Calculated properties

Calculations on HfZrSn2S8 in Pm (-2% biaxial strain in the (001) plane) with HSE06+D3(BJ)-ATM yield a calculated E_gap of 1.58 eV. Calculations on InSc3N4 in P-43m, no. 215 (+1% (111) biaxial strain) with PBEsol0 yield a calculated E_gap of 3.79 eV. Calculations on Zr4HfN5 in R-3m, no. 166 with optB88-vdW yield a calculated E_gap of 0.00 eV. Calculations on CdPbSeTe in R3m, no. 160 (at p = 6 GPa) with DFT-HSE06 (remark: doubtful: the k-points may have missed a band edge, or a crossing of bands) yield a calculated E_gap of 0.30 eV. Calculations on BiCa2LiO4 in P4/mmm, no. 123 with PW91 yield a calculated E_gap of 0.00 eV. Calculations on InAgAu2 in Pmm2, no. 25 (applied [001]–[100] shear of +1.2%) with DFT-PBEsol yield a calculated E_gap of 0.00 eV. Calculations on Al9CuAgIr in P4mm, no. 99 (+1.5% (001) biaxial strain) with PBEsol+SOC yield a calculated E_gap of 0.00 eV. Calculations on AlIn2PAs2 in Cm, no. 8 (at p = 4 GPa) with GW (G0W0@PBEsol) yield a calculated E_gap of 1.42 eV. Calculations on SnSSe in C2/m, no. 12 with r²SCAN+rVV10 yield a calculated E_gap of 0.99 eV. When SnSSe (alloy, P-3m1) is measured, the band gap is 1.59 eV (nanostructure, diffuse reflectance). With GW (G0W0@LDA), we obtain for tetragonal PbTiO3 in P4mm a calculated E_gap of 3.20 eV. Calculations on moschelite (mercurous iodide) with LAK yield a calculated E_gap of 1.88 eV. Measurements on it find a band gap of 2.37 eV (at 300 K, by optical absorption, on a single crystal). With DFT-PBEsol, we obtain for a sheet of TiSn2S3Se3 (-0.5% uniaxial strain along a shortest lattice vector) a calculated E_gap of 0.00 eV. With DFT-PBEsol, we obtain for Sn8Ge7C in F-43m a calculated E_gap of 0.00 eV. Calculations on Ge2SeTe in R-3m with DFT-PBE yield a calculated E_gap of 0.29 eV. With PBE0, we obtain for AlInPSb in Pmm2, no. 25 a calculated E_gap of 1.42 eV. Calculations on Sn2CuAu in P3m1, no. 156 (under uniaxial strain of -2% in the [0001] direction) with DFT-PBEsol yield a calculated E_gap of 0.00 eV.